Cu$_2$MgSc in P4/mmm, no. 123 by DFT (LDA) → formation energy from the elements -0.2 eV per atom
AlO$_3$Y in Imma, no. 74 by r²SCAN+D3(BJ) → mean atomic volume 10 Å³/atom; vs expt.: AlO3Y (P63/mmc): volume 12.34 Å³/atom (diffraction)
MgHg2O3 in Pmm2 by DFT-r2SCAN → theoretical bandgap 0.2 eV
SrCdOTe in P63mc by DFT-HSE06 → elastic tensor component C$_{13}$ 29.42 GPa, elastic tensor component C$_{33}$ 63.57 GPa, elastic tensor component C$_{44}$ 20.48 GPa, Poisson's ratio from the Hill-averaged bulk and shear moduli 0.301, isotropic aggregate V$_P$ 3.659 km/s, S-wave velocity of the polycrystalline material 1.953 km/s
IrKS$_2$ in R3m, no. 160 by DFT (LDA) → theoretical minimum direct energy gap 1.223 eV
O$_4$PtSn in P2/m, no. 10 by DFT-PBEsol → incompressibility 194 GPa
Ca2SrBr6 in P-62m by vdW-DF2 → formation energy from the elements -2.3 eV per atom
Cu$_2$In$_2$SSe$_2$Te in C2, no. 5 by DFT-r2SCAN (remark: doubtful: the gap is so narrow that the bands may be inverted) → electron effective mass m* 0.05 m_e
CaMnCr4Se8 in F-43m, +1% uniaxial strain along [111], other dimensions held by DFT-HSE06 → net spin moment 1.2 μB/atom
CuRhSe$_2$ in R$\bar{3}$m, no. 166 by DFT-PBEsol → density of states within about 0.2 eV of the Fermi energy 0.521 states/eV per atom, mean Fermi speed 4.137 10⁵ m/s
Sn2CdBeP4 in I-4, #82 by r²SCAN+D3(BJ) (remark: doubtful) → ε$_∞$ (isotropic average) 10.27, static refractive index n(0) averaged over directions 3.205
InNi$_2$Ta in Fm$\bar{3}$m, no. 225 by DFT-PBEsol (remark: without LO-TO splitting) → maximum zone-center phonon frequency (no LO-TO splitting) 198 1/cm
NNb$_2$Ta in C2/m, no. 12 by DFT-PBEsol → S-wave velocity of the polycrystalline material 2.916 km/s, Debye temperature from elastic wave velocities 398.6 K
Zn3AsClI2 in Pm, #6 by DFT-HSE06 → theoretical bandgap 2.1 eV
NiWS4 in P2/c by DFT-HSE06 (remark: doubtful: the reference from which the result counts may be unsound) → formation energy from the elements -0.3 eV per atom
S$_2$SeTeZn$_4$ in Cm, no. 8 by DFT-PBEsol → incompressibility 65 GPa